Simulation summary

crystal & space group & case & functional & remark & result & experiment \\
\hline
Ba₂SnTiO₆ & Fm3̄m, no. 225 & - & RPBE & - & energy of formation -2.42 eV per atom & - \\
3R-WS2 & R3m & sheet, 1 layer & r2SCAN+D3(BJ) & - & calculated band gap 1.97 eV & WS2 (R3m): band gap 2.56 eV (film, 1 layer, UPS and inverse photoemission) \\
(001) Ir₂Al₉ surface & P2₁/c, no. 14 & film thickness 13.1 Å & PBE & - & calculated band gap 0.00 eV & - \\
Al₂TaNbO₈ & Cm, no. 8 & - & MACE-MPA-0+D3(BJ) (machine-learned potential) & - & energy of formation -3.04 eV per atom & - \\
hexagonal molybdenum phosphide & - & point defect Se_P, biaxial ε∥ = -0.8% on (0001), 5.56% Se & PBE & - & density of states within about 0.4 eV of the Fermi level 0.384 states/eV per atom & - \\
HfSiC₂ & R3m, no. 160 & neutral point defect Siᵢ, 28-site supercell, all Δμ = 0 relative to the elemental phases & PBEsol & - & defect formation energy 0.98 eV & - \\
GeSi3 & R-3m & neutral Si-on-Ge antisite, 32-atom cell, Si-rich & r2SCAN & - & defect formation energy 2.95 eV & - \\
HfGeO4 & Cmmm & (010) surface, 6.7 Å film & HSE06@PBE & - & electron affinity 5.14 eV & - \\
(001) Co₂Cu₂Al surface & I4/mmm, no. 139 & film thickness 14.6 Å & PBE & - & work function 4.46 eV & - \\
In₂Ga₃AlP₆ & C2, no. 5 & - & PBE & - & hole mass (harmonic mean over directions) 0.204 m_e & - \\
(101̄0) delafossite copper indium oxide surface & R3̄m, no. 166 & film thickness 4.8 Å & PBE & - & mean distance to the nearest neighbour 1.895 Å; distance between the film's outermost nuclei 4.296 Å; shortest distance between two atoms 1.737 Å & - \\
TaWMo₂S₈ & Pmm2, no. 25 & neutral point defect W_S (next to 1 Mo and 2 W), 24-site supercell, all Δμ = 0 relative to the elemental phases & r2SCAN & doubtful: it includes the strain energy of another functional's geometry & defect formation energy 4.99 eV & - \\